Formula, Space group, Case, Theory, Result, expt.
Co₃Cu₄Sc₂, Fmmm, -, DFT-PBEsol, atomic volume 12.8 Å³ per atom, -
F₆Fr₃Ir, Fm-3m, -, DFT-PBEsol, formation enthalpy -2.19 eV atom⁻¹, -
silver(I) arsenate (Ag₃AsO₄), R3c, -, HSEsol, calculated bandgap 1.26 eV, "Ag3AsO4 (P-43n): band gap = 1.55 eV (powder, diffuse reflectance)"
Al₃Co₃Ti₂, P4mm, "silicon atom occupying an aluminum lattice site (12-fold site), 1 in 12", r2SCAN+SOC, ΔE_sub -0.17 eV, -